First-principles data

At the GW (G0W0 from PBE) level, wurtzite SnC shows a calculated smallest valence-to-conduction band gap at the same k-point of 1.526 eV. According to PBEsol, ordered Ge0.5Si0.5O2 in Cm has a conduction-band effective mass of 0.65 m_e. According to rev-vdW-DF2, ordered W0.25Mo0.75SSe in Pm (under biaxial strain of -2% in the (001) plane) has a maximum distance from S to its first-shell neighbors of 2.410 Å and an ε⊥ (normal to the (001) plane) of 0.957 %. According to PBE, AlScGaN3 in P3m1 has a density ρ of 5.120 g cm⁻³, a mean nearest-neighbour distance of 2.125 Å, an a-axis length of 3.051 Å, a c lattice constant of 7.392 Å and a mean bond length between the Al site and its 6 nearest neighbours of 2.097 Å. At the PBEsol level, Th2AlAu3 in P-6m2 shows a V/N of 22 Å³ per atom. According to PBEsol, InGaAl2N4 in P-42m (+4.5% shear strain between [110] and [001]) has a lowest zone-centre optic mode frequency (negative when imaginary) of 152.7 cm-1, an average electronic part of the relative permittivity of 5.749 and a directionally averaged long-wavelength refractive index of 2.398. At the RPBE level, Mo shows a DOS within ~0.2 eV of EF of 0.629 states/eV per atom, a ⟨vF⟩ of 7.694 10⁵ m/s, a free-carrier plasma energy averaged over all directions of 8.420 eV and a ⟨ρλ⟩ (orientational average) of 6.168 10⁻¹⁶ Ω m². Experiment gives it a plasma energy of 7.46 eV (by Drude fit to optical constants). Experiment gives Mo (Im-3m) a product of resistivity and mean free path of 6.2 10⁻¹⁶ Ω m² (film, 295 K, by Fuchs' model, Fuchs-Sondheimer fit of resistivity against thickness). At the PET-MAD-S 1.6+D3(BJ) (machine-learned potential) level, a sheet of HfSn3Se6S2 (under an in-plane biaxial strain of -1.5%) shows an E(ε) − E(0) of 4.917 meV per atom and an avg. in-plane σ2D (tension > 0) of -1.313 N/m. At the MACE-MPA-0 (machine-learned potential) level, HfWSi4 in Amm2 (remark: without LO-TO splitting) shows a highest Γ-point phonon frequency of 395 cm-1. At the PBE+D3(BJ) level, Zr3Se2S4 in P-1 (+1% (001) biaxial strain, out-of-plane dimension fixed) (remark: doubtful) shows a conduction-band effective mass of 0.55 m_e. At the PBE level, TiVMoC2 in R3m shows an E_f of -0.5 eV per atom. According to r²SCAN, FeMn2PtNi4 in P4mm has a DOS within ~0.2 eV of EF of 0.571 states/eV per atom, a spin polarization P close to the Fermi level of -42.72 % and a largest on-site spin moment of 3.744 Bohr magnetons. According to LDA, Sn3GeSi2N8 in Pm (at 4 GPa) has a calculated smallest valence-to-conduction band gap at the same k-point of 1.352 eV. According to PBEsol, rock-salt CaSe (uniaxially strained by +0.75% along [110]) has a V/N of 25 Å³ per atom. At the optB88-vdW level, h-BN (uniaxial [0001] strain of +3%, laterally clamped) shows a conduction-band effective mass of 0.54 m_e. At the GFN1-xTB (tight binding) level, 2H-SiC (initial structure: wurtzite) shows a total-energy difference E − E_R3m of 25.78 meV per atom.